HSE06 hybrid DFT predicts that BaCuScTe3 [Cmcm] has a calculated VBM–CBM gap of 0.86 eV.
HSE06 hybrid DFT predicts that actinium oxybromide [P4/nmm] has a calculated VBM–CBM gap of 5.46 eV.
r2SCAN meta-GGA predicts that AgIn [R-3m] has a calculated VBM–CBM gap of 0.00 eV.
G0W0 with spin-orbit coupling predicts that caesium dichloroiodide [R-3m] has a calculated VBM–CBM gap of 4.66 eV.
HSE06 hybrid DFT predicts that Ta2Pt3Se8 [Pbam] has a calculated VBM–CBM gap of 1.18 eV.
r²SCAN+rVV10 predicts that magnesium boronitride [P-6m2] has a calculated VBM–CBM gap of 1.79 eV.
GW (G0W0@r²SCAN) predicts that Na4SrSb2 [R-3m] (start: r²SCAN) has a calculated VBM–CBM gap of 1.76 eV.
HSE06 hybrid DFT predicts that TaNbO3Cl4 [P1] has a calculated VBM–CBM gap of 3.74 eV.
r2SCAN meta-GGA predicts that Th2RhIrP2 [Imm2] has a calculated VBM–CBM gap of 0.00 eV.
r²SCAN+rVV10 gives Hg2Zn2(SO4)3 [C2/c] a calculated VBM–CBM gap of 3.14 eV.
Measurements on NbC (Fm-3m) find a band gap of 0 eV (NaCl type, a metal, no gap). r2SCAN meta-GGA gives B1 niobium(IV) carbide a calculated VBM–CBM gap of 0.00 eV.
Measurements on SnP2S6 (layered rhombohedral R3) find a band gap of 2.3 eV (single crystal, UV-Vis-NIR transmission). HSE06 hybrid DFT predicts that SnP2S6 [Fdd2] has a calculated VBM–CBM gap of 2.57 eV.
r2SCAN meta-GGA predicts that SnNb5Se8 [C2/m] has a calculated VBM–CBM gap of 0.00 eV.
DD-r²SCANH with spin-orbit coupling gives barium calcium carbonate [R-3] a calculated VBM–CBM gap of 8.93 eV.
r²SCAN+rVV10 gives Sr2NbO4 [Cmce] a calculated VBM–CBM gap of 0.00 eV.
r2SCAN meta-GGA gives Li5NdB16O28 [P1] (remark: 4f levels left out) a calculated VBM–CBM gap of 5.45 eV.